Calculated properties

Q: What does AM05 give for LCO (space group P6<sub>3</sub>/mmc, No. 194)?
A: The shear modulus (Hill average) is 42.94 GPa, the Young's modulus (Hill average) is 118.3 GPa, the elastic constant C11 is 346.2 GPa, the elastic constant C12 is 103.4 GPa and the elastic constant C13 is 73.55 GPa.
Measurements on LiCoO2 (R-3m) find a shear modulus of 80 GPa (pulse-echo ultrasound) and a Young's modulus of 198 GPa (pulse-echo ultrasound).

Task: estimate the SevenNet-0 (machine-learned potential) result for BaRuGa6 (space group P4/mmm).
Answer: shear modulus (Hill average) 13.05 GPa, Young's modulus (Hill average) 36.59 GPa, elastic constant C11 84.32 GPa, elastic constant C12 46.99 GPa, elastic constant C13 52.32 GPa and elastic constant C33 88.83 GPa

Q: What does SevenNet-0 (machine-learned potential) give for MgSc<sub>2</sub>SiSe<sub>6</sub> (space group R-3, No. 148)?
A: The shear modulus (Hill average) is 18.78 GPa, the Young's modulus (Hill average) is 49.79 GPa, the elastic constant C11 is 68.67 GPa, the elastic constant C12 is 32.83 GPa, the elastic constant C13 is 33.66 GPa and the elastic constant C33 is 94.64 GPa.

Task: estimate the rigid-ion Morse (force field) result for SiGeO<sub>4</sub> (space group Cmmm, No. 65).
Answer: shear modulus (Hill average) 150.4 GPa, Young's modulus (Hill average) 385.6 GPa, Poisson's ratio (Hill average) 0.282, longitudinal speed of sound in a polycrystal 9.816 km/s, transverse speed of sound in a polycrystal 5.409 km/s and elastic Debye temperature 867.1 K

Q: What does MACE-MPA-0 (machine-learned potential) give for YSc3O6 (space group R-3)?
A: The shear modulus (Hill average) is 71.16 GPa, the Young's modulus (Hill average) is 180.4 GPa, the elastic constant C11 is 292.1 GPa, the elastic constant C12 is 111.5 GPa, the elastic constant C13 is 56.33 GPa and the elastic constant C33 is 181.5 GPa.

Task: estimate the PET-OMat-S (machine-learned potential) result for VMoB<sub>2</sub> (space group Cc, No. 9).
Answer: shear modulus (Hill average) 198.6 GPa, Young's modulus (Hill average) 481.8 GPa, highest zone-centre vibration of the computed cell 772.0 cm⁻¹, energy relative to the Amm2 order 11.67 meV/atom, Poisson's ratio (Hill average) 0.213 and longitudinal speed of sound in a polycrystal 8.722 km/s

Task: estimate the DFT (r2SCAN) result for LaHg<sub>2</sub>Cd (space group Fm-3m, No. 225).
Answer: shear modulus (Hill average) 17.24 GPa, Young's modulus (Hill average) 47.40 GPa, elastic constant C11 82.58 GPa, elastic constant C12 53.38 GPa, elastic constant C44 19.26 GPa and Poisson's ratio (Hill average) 0.375

Q: What does PET-OMat-S (machine-learned potential) give for La3Zn4Sn2 (space group C2/m)?
A: The shear modulus (Hill average) is 30.18 GPa, the Young's modulus (Hill average) is 76.30 GPa, the Poisson's ratio (Hill average) is 0.264, the longitudinal speed of sound in a polycrystal is 3.772 km/s, the transverse speed of sound in a polycrystal is 2.136 km/s and the elastic Debye temperature is 240.1 K.

Q: What does vdW-DF3-opt2 give for Rb<sub>2</sub>NaP (space group P6<sub>3</sub>/mmc, No. 194)?
A: The shear modulus (Hill average) is 9.59 GPa, the Young's modulus (Hill average) is 24.07 GPa, the elastic constant C11 is 32.12 GPa, the elastic constant C12 is 12.20 GPa and the elastic constant C13 is 10.05 GPa.

Task: estimate the DFT (r2SCAN) result for KLaCl4 (space group P4/mmm) (on the lattice of KLaBr4).
Answer: shear modulus (Hill average) 8.10 GPa, Young's modulus (Hill average) 20.07 GPa, elastic constant C11 36.18 GPa, elastic constant C12 16.25 GPa and elastic constant C13 0.36 GPa

Task: estimate the MACE-MPA-0 (machine-learned potential) result for MgCdZn<sub>5</sub>O<sub>7</sub> (space group R3m, No. 160).
Answer: shear modulus (Hill average) 36.63 GPa, Young's modulus (Hill average) 99.56 GPa, elastic constant C11 179.0 GPa, elastic constant C12 87.32 GPa, elastic constant C13 79.39 GPa and elastic constant C33 208.6 GPa

Q: What does SevenNet-l3i5 (machine-learned potential) give for MnPt<sub>2</sub>Co (space group I4/mmm, No. 139) (remark: not the ground state)?
A: The shear modulus (Hill average) is 83.56 GPa, the Young's modulus (Hill average) is 212.3 GPa, the elastic constant C11 is 214.5 GPa, the elastic constant C12 is 117.2 GPa, the elastic constant C13 is 114.2 GPa and the elastic constant C33 is 271.9 GPa.